First-principles data

zincblende tantalum(III) nitride by PBEsol -> DOS within ~0.2 eV of E_F 0.593 states/eV per atom, Fermi velocity averaged over the Fermi surface 4.069 10⁵ m/s
InScNP [P3m1] by LDA (remark: without LO-TO splitting) -> ω_max(Γ) 482 cm^-1
MgIn2N2F2 [F-43m] by SCAN -> calculated energy gap 0.00 eV
Bi2Te2Se, freestanding sheet, +2.4% in-plane biaxial strain by PBE (remark: without LO-TO splitting) -> ω_max(Γ) 144 cm^-1
ordered Ga1.5Al0.5O3 [Cm], biaxial ε_∥ = -0.5%, (010) plane by MACE-MPA-0+D3(BJ) (machine-learned potential) -> strain energy 0.584 meV atom⁻¹, average in-plane stress (σ_xx + σ_yy)/2 (tensile > 0) -1.827 GPa
Mn2MgF6 [P-3m1] by SevenNet-0 (machine-learned potential) (remark: not the ground state) -> C44 50.71 GPa, VRH Poisson's ratio 0.397, polycrystalline P-wave velocity 5.569 km s⁻¹, aggregate shear-wave velocity V_S 2.302 km s⁻¹, elastic Debye temperature θ_D 344.0 K
B2 LaAg by PBE -> C44 22.28 GPa, VRH Poisson's ratio 0.385, polycrystalline P-wave velocity 3.040 km s⁻¹, aggregate shear-wave velocity V_S 1.315 km s⁻¹, elastic Debye temperature θ_D 145.5 K [experimental value: C44 20.9 GPa (270 K, elastic constant measurement), Debye temperature 125 K (cubic, calorimetric)]
CuGa2SiN4 [P-6m2] by MACE-MPA-0 (machine-learned potential) (remark: without LO-TO splitting) -> ω_max(Γ) 622 cm^-1
simple cubic barium bismuth oxide by revTPSS -> DOS within ~0.2 eV of E_F 0.161 states/eV per atom, relative energy E_rel (reference: C2/m structure) 22.51 meV atom⁻¹
SnSSe [Cc] by LDA (remark: doubtful: it includes the strain energy of another functional's geometry) -> energy relative to the I212121 ordering -0.411 meV atom⁻¹
PbAl2TiO6 [I-42m] by PBE0 -> calculated energy gap 2.48 eV
SnSi4C5 [I-4m2], -0.75% biaxial strain in the (100) plane by GFN1-xTB (tight binding) -> directional harmonic mean hole mass ⟨1/m_h*⟩⁻¹ 0.800 m₀, strain energy 1.866 meV atom⁻¹, average in-plane stress (σ_xx + σ_yy)/2 (tensile > 0) -3.428 GPa
RbHgCl3 [Pm-3m] by PBE -> VRH Poisson's ratio 0.352, polycrystalline P-wave velocity 3.126 km s⁻¹, aggregate shear-wave velocity V_S 1.495 km s⁻¹, elastic Debye temperature θ_D 159.6 K
C15 HfW2, uniaxial strain ε = +3% along [111] by LDA+SOC -> DOS within ~0.2 eV of E_F 0.495 states/eV per atom
perovskite potassium zinc trifluoride by GW (G₀W₀@PBE) -> calculated E_g^dir 8.903 eV
Ta2NbN3 [P-6] by MACE-MPA-0 (machine-learned potential) -> bulk modulus 362 GPa
ordered Ge0.25Si0.75C [P3m1], pressure: 5 GPa by GFN1-xTB (tight binding) -> directional harmonic mean hole mass ⟨1/m_h*⟩⁻¹ 0.957 m₀
NbSnSe4, freestanding sheet by WC -> vacuum work function 5.37 eV
15R-zinc(II) sulfide, uniaxial strain ε = +0.5% along [1-100] by PBE -> average transverse strain -0.142 %
TiC (titanium(IV) carbide) [P3m1] by rSCAN -> DOS within ~0.2 eV of E_F 0.480 states/eV per atom
Ti2NbVN4 [Pmmm], biaxial ε_∥ = -2%, (001) plane by PET-OMAD-S (machine-learned potential) -> strain energy 12.13 meV atom⁻¹, average in-plane stress (σ_xx + σ_yy)/2 (tensile > 0) -10.33 GPa
HfGeSi2O8 [Pmmm] by HSE06 -> calculated energy gap 3.55 eV
GeO (germanous oxide) [Cmce] by LDA -> V/N 13.7 Å³/atom
rhombohedral lanthanum aluminum oxide by PBE (remark: doubtful) -> softest optical mode frequency at q = 0 (negative if unstable) 25.12 cm^-1
cubic lead titanium oxide [Pm-3m], initial space group: Pm-3m by PBE -> calculated E_g^dir 1.630 eV
Ir3Co [Cmmm] by PW91 -> calculated energy gap 0.00 eV
simple cubic elemental bismuth, pressure: 1 GPa by PET-MAD-S 1.6 (machine-learned potential) -> V/N 33.7 Å³/atom [experimental value: Bi (R-3m) at ambient pressure: volume 35.39 Å³/atom (diffraction)]
Ti12In2TlSn [P-6m2], under uniaxial strain of +2.25% in the [0001] direction, other dimensions fixed by PBEsol -> average nearest-neighbor distance 2.898 Å, minimum distance from Sn to its nearest neighbors 2.920 Å, longest Sn bond length in the first coordination shell 2.940 Å
InTe (indium(II) telluride) [P63/mmc] by MS2 -> calculated E_g^dir 0.593 eV [experimental value: InTe (P63/mmc): band gap 1.8 eV (film, 2 layers, scanning tunnelling spectroscopy)]
GeSi2O6 [C222], biaxial ε_∥ = +1.6%, (010) plane by PET-OMAD-S (machine-learned potential) -> strain energy 3.849 meV atom⁻¹, average in-plane stress (σ_xx + σ_yy)/2 (tensile > 0) 2.656 GPa
SrAl2HfO6 [R32], at 3 GPa by SevenNet-0 (machine-learned potential) -> V/N 10.2 Å³/atom
La2HgPbSi2 [Imm2], +1.5% uniaxial strain along [100] by PBEsol -> V/N 25.4 Å³/atom